DFT results

wurtzite BP (P = 7.5 GPa) was studied in LDA (remark: without LO-TO splitting), where its top optical phonon equals 850 cm-1. In experiments on BP (zinc blende, F-43m) at ambient pressure, the highest zone-centre phonon is 794 cm⁻¹ (300 K, Raman scattering). Within GGA-PBEsol, β1-V<sub>2</sub>H (under biaxial strain of +3% in the (001) plane) is found to have a volume of 10 Å³/atom.